Computed values

Formula  Space group  System  experiment  Functional  Remark  Result
hexagonal RuZr2B  #194  -  -  PET-MAD-S 1.6 (machine-learned potential)  without LO-TO splitting  highest optical phonon frequency at Γ 562 cm-1
tetragonal AlB2N2P  #119  -3.6% uniaxial strain along [100]  -  rev-vdW-DF2  -  calculated band gap 0.87 eV
anatase (TiO2)  -  at 4.5 GPa  TiO2 (I41/amd) at ambient pressure: volume = 11.37 Å³/atom (298 K, diffraction)  DFT-PBE  -  atomic volume 11.4 A^3/atom
rock-salt KCl  -  at 8 GPa  KCl (Fm-3m) at ambient pressure: highest zone-centre phonon = 145.4 cm⁻¹  DFT (LDA)  without LO-TO splitting  highest optical phonon frequency at Γ 243 cm-1
hexagonal VWN2  #187  -  -  PET-OMAD-S (machine-learned potential)  -  c44 184.4 GPa; νH 0.260; longitudinal sound speed in the polycrystalline material 7.118 km s⁻¹; polycrystalline transverse sound velocity 4.056 km s⁻¹; Debye temperature derived from elastic moduli 638.2 K
trigonal GaSc2N3  #164  on the lattice of Sc2InN3  -  DFT-HSE06  -  calculated band gap 1.97 eV
rock-salt TiC  -  -  formation enthalpy = -183.7 kJ/mol (298 K, composition close to stoichiometric)  PET-OMat-S (machine-learned potential)  -  ΔEf -0.87 eV per atom
4H-ZnS  P63mc  -  volume = 19.81 Å³/atom (4-layer polytype, diffraction)  PBE+D3  -  atomic volume 19.6 A^3/atom
cubic ZnTe  #216  +1% uniaxial strain along [111]  unstrained ZnTe (zinc blende, F-43m): band gap = 2.25 eV  DFT-HSE06  -  calculated band gap 2.22 eV
antifluorite SnMg2  #225  at 3 GPa  SnMg2 (antifluorite, Fm-3m) at ambient pressure: highest zone-centre phonon = 221 cm⁻¹ (ceramic, 300 K, Raman spectroscopy)  MACE-MPA-0 (machine-learned potential)  without LO-TO splitting  highest optical phonon frequency at Γ 222 cm-1
delafossite GaCuO2  -  +2.4% biaxial strain in the (0001) plane  unstrained GaCuO2 (R-3m): band gap = 2.55 eV (powder, optical absorption)  WC  -  calculated band gap 0.79 eV
antifluorite K2Se  -  -  -  PBEsol+SOC  -  conduction-band effective mass 0.32 m0